DFT results

PW91 predicts that Au3In (space group Pmmn) has a DOS near EF (about ±0.2 eV) of 0.312 states/eV per atom.
DFT-PBE predicts that Si on the In site (next to 3 As and 1 P) in In2GaPAs2 (space group P3m1) (substitution level 1/8) has a unit-cell edge length a of 4.203 angstrom, a lattice constant c of 10.27 angstrom, a ⟨d⟩ from the doped site to its 4 NNs of 2.400 angstrom and a relative variation of the volume per atom of -1.722 %.
When PbSe (Fm-3m) is measured, the volume is 28.67 Å³/atom (298 K, diffraction). DFT (LDA) gives clausthalite (PbSe) a volume per atom of 27.0 Å³ per atom.
DFT-PBEsol gives HgZnTe2 (space group P3m1) a unit-cell edge length a of 4.434 angstrom and a lattice constant c of 7.326 angstrom.
SevenNet-0 (machine-learned potential) predicts that Sr5SbP2O12 (space group P2/m) has a volume per atom of 12.7 Å³ per atom.
r²SCAN+rVV10 gives a neutral vacant F site (site 3 of 4) in Na4CuPdF8 (space group P-1) (28-atom host supercell, chemical potentials taken from the elemental phases) (remark: doubtful: it includes the strain energy of another functional's geometry) a defect formation energy of 3.80 eV.
DFT (LDA) predicts that a neutral Ga vacancy in zinc-blende GaP (space group F-43m) (32-atom cell) (remark: doubtful: the moment doesn't fit the electron count, so bands are partly filled on this k-mesh) has a total magnetic moment per cell of 1.853 Bohr magnetons and a largest on-site spin moment of 0.124 Bohr magnetons.
DFT-r2SCAN gives HfZr3O8 (010) (space group Immm) (film 6.9 angstroms in thickness) a surface energy of 0.90 J/m2.
DFT-PBE predicts that W on the Mo site in ScTaMo4 (space group F-43m) (6.25% W doping) has a unit-cell edge length a of 7.505 angstrom, a ⟨d⟩ from the doped site to its 6 NNs of 2.663 angstrom and a relative variation of the volume per atom of 0.140 %.
DFT-PBE predicts that the (001) surface of YNbO4 (space group P2/c) (10.6 Å film) has a mean nearest-neighbour distance of 1.952 angstrom, a film thickness measured between the outermost atomic centers of 10.05 angstrom and a closest atom–atom distance of 1.837 angstrom.
In experiments on bulk ZrO2 (monoclinic, P21/c), the smallest direct gap is 5.3 eV (electron energy loss spectroscopy). HSE06@PBE predicts that ferroelectric orthorhombic ZrO2 (010) (film 5.1 angstroms in thickness) has a theoretical smallest direct gap of 5.089 eV.
DFT-PBEsol predicts that a neutral vacant Hf site in HfZrO4 (space group P-4m2) (24-atom supercell) has a total magnetic moment per cell of 4 Bohr magnetons and a largest on-site spin moment of 0.554 Bohr magnetons.
DFT-PBEsol gives Zn on the Pd site in sudburyite (PdSb) (space group P6_3/mmc) (substitution level 1/16) a substitution energy E_sub of 0.83 eV.
PBE+D3(BJ) predicts that Al substituting for Ga (site 2 of 8) in Ga8Se7S (space group Cm) (1 in 16) has a substitution energy E_sub of -0.36 eV.
EAM (force field) gives PtNi2 (space group P-3m1) a volume per atom of 12.0 Å³ per atom.
RPBE gives Hf2ZrScSi2Ge2 (space group Pm) a DOS near EF (about ±0.4 eV) of 0.385 states/eV per atom.
MACE-MPA-0 (machine-learned potential) predicts that Zn5S2Se2Te (space group R3m) has a formation energy of -0.67 eV atom⁻¹.
revPBE gives a (111) slab of Al (ca. 9 Å thick, outermost aluminum exchanged for indium) (remark: doubtful) a DOS near EF (about ±0.2 eV) of 0.357 states/eV per atom.
DFT (LDA) predicts that a neutral vacant As site (site 3 of 3) in In6PAs5 (space group C222) (24-atom supercell) has a mean radial displacement of the defect's first coordination shell (positive outward) of -0.308 angstrom and a largest host-atom relaxation distance of 0.467 angstrom.
DFT-PBE predicts that InGaAlN3 (space group P3m1) has a c33 of 343.1 GPa, a c44 of 66.97 GPa, a νH of 0.278, a HV (empirical estimate) of 12.27 GPa, a longitudinal wave velocity of the polycrystalline aggregate of 6.930 km s⁻¹ and a shear sound speed (polycrystalline) of 3.845 km s⁻¹.
DFT-r2SCAN gives CuPt-ordered Ga2PAs (11-20) (film 8.0 angstroms in thickness) a surface energy of 0.78 J/m2.
DFT (LDA) predicts that the (010) surface of La2S3 (space group Pnma) (8.2 Å film) has an IP of 5.11 eV.
DFT-PBEsol gives TaW2 (001) (space group Fmmm) (film 13.5 angstroms in thickness) a DOS near EF (about ±0.2 eV) of 0.605 states/eV per atom.
HSE06@PBE predicts that AgPS3 (space group C2/m) has a theoretical Eg of 2.49 eV.
PBE+D3(BJ) predicts that AgBiS2 (11-20) (space group R-3m) (film 8.0 angstroms in thickness) has an IP of 4.66 eV.
DFT-r2SCAN predicts that Ag2CuIn (11-20) (space group P3m1) (film 7.4 angstroms in thickness) (remark: doubtful) has a DOS near EF (about ±0.2 eV) of 0.333 states/eV per atom.
In experiments on CsMnF3 (Pm-3m), the ordered moment is 4.77 μB (for Mn, 10 K, neutron powder diffraction). DFT-r2SCAN gives cubic perovskite CsMnF3 a largest on-site spin moment of 4.595 Bohr magnetons.
rev-vdW-DF2 gives CrSeTe (space group P3m1) a DOS near EF (about ±0.2 eV) of 0.526 states/eV per atom, an average band velocity magnitude at EF of 4.307 10⁵ m/s, a DOS spin polarization near EF of 55.62 % and a largest on-site spin moment of 2.581 Bohr magnetons.
DFT-PBEsol predicts that a 2D form of Bi2BrI5 (remark: doubtful) has an IP of 6.58 eV.
DFT-PBE gives a neutral Al interstitial in Zr4Al2CN (space group P-3m1) (32-atom host supercell, chemical potentials taken from the elemental phases) (remark: doubtful: it includes the strain energy of another functional's geometry) a defect formation energy of -0.14 eV.
DFT-PBE predicts that a (010) slab of Zr3RuW2Si3 (~12 Å slab cut parallel to {10-10} of the hexagonal parent structure, with Pt occupying the outermost Si sites) has a DOS near EF (about ±0.2 eV) of 0.707 states/eV per atom.
WC gives HfCoNiSi2 (space group I-4m2) a magnetic moment per atom of 0.00 Bohr magnetons per atom.